Computed values

Compound; Symmetry; Method; Remark; Result; measured
Al2Ge7Se; I-4m2; HSE06; -; computed least direct gap 0.39 eV; -
NbRe5Te8; P1; HSE06; -; computed least direct gap 1.26 eV; -
Bi2MoO6; Pca21; r2SCANh; -; "computed least direct gap 3.21 eV; density 8.10 g/cm³; energy above competing phases -18 meV/atom"; density 8.281 g/cm³ (koechlinite, X-ray density)
germanane (GeH); P-3m1; HSE06; -; "computed least direct gap 1.75 eV; computed band gap with spin-orbit coupling 1.64 eV"; -
Mg2BeTa6O11; P3m1; HSE06; -; computed least direct gap 1.70 eV; -
Pr6K8Se3S12; P2; HSE06; 4f levels left out; "computed least direct gap 1.91 eV; computed band gap with spin-orbit coupling 1.64 eV"; -
GaMg2AgSe4; Pmn21; HSE06+D3; -; "computed least direct gap 2.70 eV; density 4.56 g/cm³; energy above competing phases 50 meV/atom"; -
RbErCdCl6; P312; HSE06; 4f levels left out; "computed least direct gap 5.78 eV; computed band gap with spin-orbit coupling 5.75 eV"; -
Al3Ga2Ge10P5; Pmm2; HSE06; -; computed least direct gap 1.01 eV; -
ZnMgP4; P41; HSEsol; -; "computed least direct gap 2.18 eV; density 2.82 g/cm³; energy above competing phases 50 meV/atom"; -
Li2Sn2S3; R-3m; HSE06; -; computed least direct gap 0.94 eV; -
MnLa2BaN5; I4/mcm; HSE06; -; computed least direct gap 0.25 eV; -
α-Al2O3; R-3c; HSE06; -; computed least direct gap 8.10 eV; band gap 9.0 eV
Zn2CdGe3As2P4; Fdd2; HSE06; -; computed least direct gap 1.54 eV; -
Ga2ZnGeAs4; I-42m; HSE06; -; computed least direct gap 1.18 eV; -
InO; Pnnm; HSE06; -; "computed least direct gap 2.09 eV; computed band gap with spin-orbit coupling 2.10 eV"; -
In2Ag2Te3S; C2; HSE06; -; computed least direct gap 1.06 eV; -
Dy9S8F11; P63/mmc; HSE06; 4f levels left out; computed least direct gap 3.31 eV; -
Al2MgSiN4; P21; r2SCAN+rVV10; -; computed least direct gap 4.72 eV; -
CuTh2LaAs4; I-42d; HSE06; -; computed least direct gap 0.62 eV; -
NbY3O7; C2221; HSE06; -; "computed least direct gap 4.74 eV; density 5.38 g/cm³; energy above competing phases 5 meV/atom"; -
La2O3; Cmc21; HSE06; -; "computed least direct gap 5.23 eV; density 6.33 g/cm³; energy above competing phases 75 meV/atom"; "La2O3 (C-form, Ia-3): optical gap 5.6 eV (film, onset of strong absorption, UV absorption edge); La2O3 (P-3m1): density 6.58 g/cm³"
NiGeSi2O7; P1; r2SCAN+U; -; "computed least direct gap 4.29 eV; computed band gap with spin-orbit coupling 4.11 eV"; -
RuVLiSi; F-43m; HSE06; -; computed least direct gap 1.47 eV; -